Computed values

Crystal & Space group & Functional & Volume [Å3/atom] & experimental value \\
\hline
BaAg2GeS4 & I222, No. 23 & DFT-r2SCAN & 23.9 & BaAg2GeS4 (I-42m): volume 23.36 Å³/atom (diffraction) \\